Computed values

crystal & space group & system & experimental value & theory & result \\
\hline
Hg$_{2}$CdTeS$_{2}$ & Cmc2$_{1}$, no. 36 & - & - & r2SCAN+rVV10 & K$_{0}$ 54 GPa \\
Rb$_{2}$Ba$_{2}$O$_{3}$ & R$\bar{3}$m, no. 166 & - & - & hybrid DFT (HSE06) & theoretical electronic band gap 1.69 eV \\
ErCoSi & Pnma & - & - & DFT (r2SCAN) & mass per unit volume 8.69 g/cc; formation energy ΔE$_{cp}$ relative to the most competing phases 25 meV atom⁻¹; DOS at the Fermi level 0.65 per eV per atom \\
HfV$_{2}$Ga$_{4}$ & I4/mmm, no. 139 & - & - & DFT (r2SCAN) & mass per unit volume 8.65 g/cc; formation energy ΔE$_{cp}$ relative to the most competing phases -41 meV atom⁻¹; crystal binding energy relative to isolated atoms 4.31 eV atom⁻¹; DOS at the Fermi level 0.17 per eV per atom \\
AgMg2F5 & Cmmm & - & - & derived from DFT (r2SCAN) & r2SCAN mean-field band gap underlying one-shot GW 3.28 eV \\
AgMg$_{2}$GaTe$_{4}$ & I$\bar{4}$, no. 82 & - & - & r2SCAN+rVV10 & elastic shear modulus 15 GPa; E-modulus 40 GPa \\
zincblende MgTe & - & - & MgTe (wurtzite (B4), P63mc): formation enthalpy -208 kJ/mol (298 K) & DFT (r2SCAN) & formation energy per atom -1.06 eV atom⁻¹ \\
Fe$_{5}$Si$_{2}$B & I4/mcm, no. 140 & - & - & DFT (r2SCAN) & maximum local magnetic moment 2.36 μ_B; magnetisation μ$_{0M}$ 0.00 T; Fermi-level spin polarization magnitude 0.00 %; E(lowest non-FM order) − E(FM) -5 meV per magnetic atom \\
SrH$_{4}$P$_{2}$O$_{6}$ & P$\bar{1}$, no. 2 & - & - & G0W0 with spin-orbit coupling & theoretical electronic band gap 10.35 eV \\
BeAl2SiN4 & Pmn21 & - & - & hybrid DFT (HSE06) & theoretical electronic band gap 6.39 eV \\
Rb$_{3}$OCl & Pnma, no. 62 & - & - & diffusion Monte Carlo on cohesion (with LDA's fixed nodes, against r2SCAN) & cohesive energy correction ΔE$_{coh}$ from diffusion quantum Monte Carlo 0.07 eV atom⁻¹ \\
SrSiO$_{3}$ & C2/c, no. 15 & - & SrSiO3 (hexagonal SrSiO3): density 3.65 g/cm³ (single crystal) & DFT (r2SCAN) & mass per unit volume 3.94 g/cc; crystal binding energy relative to isolated atoms 6.19 eV atom⁻¹ \\
Mn$_{6}$Co$_{6}$Ga$_{3}$Ge(0001) & R3m, no. 160 & - & - & DFT (r2SCAN) & surface formation energy 1.96 J/m2 \\
CrB4 & Pnnm & - & - & DFT (r2SCAN) & formation energy per atom -0.27 eV atom⁻¹ \\
In2SnS & I-42d & - & - & G0W0@HSE06 with spin-orbit coupling & signed inversion gap at the G0W0 level (negative when bands are inverted) 0.29 eV; energy margin of the class assignment at the G0W0 level 0.29 eV \\
LiVF3 & R3c & - & - & r2SCAN+U & elastic shear modulus 32 GPa; E-modulus 84 GPa \\
Rh$_{3}$In$_{2}$Sn$_{2}$ & C2/m, no. 12 & - & - & DFT (r2SCAN) & magnetic moment 0.00 Bohr magnetons per atom \\
BiInO3 & Pna21 & gap: HSE06, wavelength: 589, thickness: 500 & - & r2SCAN with spin-orbit coupling, by independent particles and with the shift to HSE06's gap & polarization-dependent absorption edge shift including spin-orbit effects 0.00 eV; linear absorption coefficient at a wavelength of 589 nm including spin-orbit effects 0 per μm; solar cell efficiency limit η$_{max}$ at 500 nm absorber thickness including spin-orbit interaction 0.1 %; ε$_{∞}$ (IPA+SOC) 5.35; Abbe number including spin–orbit coupling 16.2 \\
Fe$_{5}$Co$_{4}$ & I4/mmm, no. 139 & - & - & r2SCAN with spin-orbit coupling in second variation & orbital magnetic moment of the most magnetic atom (r2SCAN) 0.045 μ_B \\
MgNi$_{6}$As$_{4}$ & P$\bar{6}$m2, no. 187 & - & - & DFT (r2SCAN) & mass per unit volume 7.66 g/cc; formation energy ΔE$_{cp}$ relative to the most competing phases 41 meV atom⁻¹; crystal binding energy relative to isolated atoms 4.04 eV atom⁻¹; DOS at the Fermi level 0.51 per eV per atom \\
Cu$_{2}$VO$_{5}$ & P2$_{1}$/c, no. 14 & - & - & r2SCAN+U & magnetic moment 0.00 Bohr magnetons per atom \\
MgSbF$_{5}$ & P2$_{1}$/c, no. 14 & - & - & DFT (r2SCAN) & theoretical electronic band gap 4.71 eV \\
Al$_{9}$Si$_{2}$O$_{16}$(BO$_{3}$) & Cm, no. 8 & - & - & derived from r2SCAN and from diffusion Monte Carlo on cohesion (with LDA's fixed nodes) & cohesive energy per unit volume from diffusion Monte Carlo 0.614 eV/Å³ \\
In$_{3}$AlP$_{4}$ & I$\bar{4}$2m, no. 121 & - & In3AlP4 (alloy, P63mc): band gap 2.05 eV (nanostructure, 300 K, cathodoluminescence) & GW (G0W0@HSE06) & theoretical electronic band gap 2.29 eV \\